Calculated properties

hausmannite (manganomanganic oxide) | HSEsol | atomic volume: 10.9 Å³/atom; vs measured: volume 11.25 Å³/atom (295 K, diffraction)
L12 LaPd3 (space group Pm-3m) | r2SCAN+D3 | atomic volume: 18.1 Å³/atom; vs measured: volume 18.98 Å³/atom (diffraction)
B2 AuSc | r²SCAN | atomic volume: 19.4 Å³/atom; vs measured: volume 19.14 Å³/atom (diffraction)
Ru2Si3 (space group Pbcn) | r2SCANh | atomic volume: 13.6 Å³/atom; vs measured: volume 13.45 Å³/atom (diffraction)
VAgK₂S₄ (space group Fddd, no. 70) | PBEsol | atomic volume: 25.2 Å³/atom; vs measured: volume 26.18 Å³/atom (diffraction)
dirubidium carbonate (Rb₂CO₃) (space group P2₁/c, no. 14) | rVV10 | atomic volume: 17.7 Å³/atom; vs measured: volume 17.98 Å³/atom (diffraction)
tetragonal AuCsI₃ perovskite | optB86b-vdW | atomic volume: 40.4 Å³/atom; vs measured: volume 41.49 Å³/atom (297 K, diffraction)
Ni3B (space group Pnma) | r2SCANh | atomic volume: 9.1 Å³/atom; vs measured: volume 9.48 Å³/atom (293 K, diffraction)
Mo₃Fe₂O₈ (space group P6₃mc, no. 186) | AM05 | atomic volume: 10.8 Å³/atom; vs measured: volume 11.20 Å³/atom (diffraction)
scheelite-type potassium metaperiodate | HSEsol | atomic volume: 16.8 Å³/atom; vs measured: volume 17.49 Å³/atom (diffraction)
Er₂Ba₃P₄S₁₆ (space group Pbcn, no. 60) | HSE06 | atomic volume: 25.4 Å³/atom; vs measured: volume 24.56 Å³/atom (293 K, diffraction)
A15 trimolybdenum silicide | PBE0 | atomic volume: 14.3 Å³/atom; vs measured: volume 14.61 Å³/atom (diffraction)
C40 tantalum disilicide (space group P6₄22, no. 181) | rVV10 | atomic volume: 14.8 Å³/atom; vs measured: volume 14.47 Å³/atom (diffraction)
body-centered cubic vanadium metal | LAK | atomic volume: 14.6 Å³/atom; vs measured: volume 13.88 Å³/atom (diffraction)
CdEuGeS₄ (space group Ama2, no. 40) | BEEF-vdW | atomic volume: 25.2 Å³/atom
Cr₃B₄ (space group Immm, no. 71) | r2SCANh | atomic volume: 8.4 Å³/atom; vs measured: volume 8.20 Å³/atom (diffraction)